Simulation summary

rhombohedral Ca2Mn3O8 in No. 166 by a Pourbaix diagram (r²SCAN+rVV10, with tabulated energies of ions and oxides) -> largest share of its atoms other than O and H that dissolve or leave as gas at pH 14 from 0.6 to 1.5 V 100 %, volume of the solids with oxygen that it turns into where it is least stable at pH 14 from 0.6 to 1.5 V, over its own 0.0, largest driving force to decompose in water at pH 14 from 0.6 to 1.5 V 0.16 eV per atom
rhombohedral Ni3Fe3O8 in No. 166 by a Pourbaix diagram (r²SCAN+U, with tabulated energies of ions and oxides) -> largest share of its atoms other than O and H that dissolve or leave as gas at pH 14 from 0.6 to 1.5 V 25 %, volume of the solids with oxygen that it turns into where it is least stable at pH 14 from 0.6 to 1.5 V, over its own 0.8, largest driving force to decompose in water at pH 14 from 0.6 to 1.5 V 0.06 eV per atom
rhombohedral Ni3TeO6 in No. 146 by a Pourbaix diagram (r²SCAN+U, with tabulated energies of ions and oxides) -> largest share of its atoms other than O and H that dissolve or leave as gas at pH 14 from 0.6 to 1.5 V 100 %, volume of the solids with oxygen that it turns into where it is least stable at pH 14 from 0.6 to 1.5 V, over its own 0.9
monoclinic Mn2ScO5(OH) in No. 8 by a Pourbaix diagram (r²SCAN+rVV10, with tabulated energies of ions and oxides) -> largest share of its atoms other than O and H that dissolve or leave as gas at pH 14 from 0.6 to 1.5 V 67 %, volume of the solids with oxygen that it turns into where it is least stable at pH 14 from 0.6 to 1.5 V, over its own 0.3, largest driving force to decompose in water at pH 14 from 0.6 to 1.5 V 0.10 eV per atom
rhombohedral LaCoO3 by a Pourbaix diagram (r²SCAN+U, with tabulated energies of ions and oxides) -> largest share of its atoms other than O and H that dissolve or leave as gas at pH 14 from 0.6 to 1.5 V 50 %, volume of the solids with oxygen that it turns into where it is least stable at pH 14 from 0.6 to 1.5 V, over its own 1.3, largest driving force to decompose in water at pH 14 from 0.6 to 1.5 V 0.14 eV per atom
quadruple perovskite BiCu3Mn4O12 by a Pourbaix diagram (r²SCAN, with tabulated energies of ions and oxides) -> largest share of its atoms other than O and H that dissolve or leave as gas at pH 14 from 0.6 to 1.5 V 100 %, volume of the solids with oxygen that it turns into where it is least stable at pH 14 from 0.6 to 1.5 V, over its own 0.2, largest driving force to decompose in water at pH 14 from 0.6 to 1.5 V 0.16 eV per atom
orthorhombic perovskite YCoO3 by a Pourbaix diagram (r²SCAN+U, with tabulated energies of ions and oxides) -> largest share of its atoms other than O and H that dissolve or leave as gas at pH 14 from 0.6 to 1.5 V 50 %, volume of the solids with oxygen that it turns into where it is least stable at pH 14 from 0.6 to 1.5 V, over its own 1.2, largest driving force to decompose in water at pH 14 from 0.6 to 1.5 V 0.10 eV per atom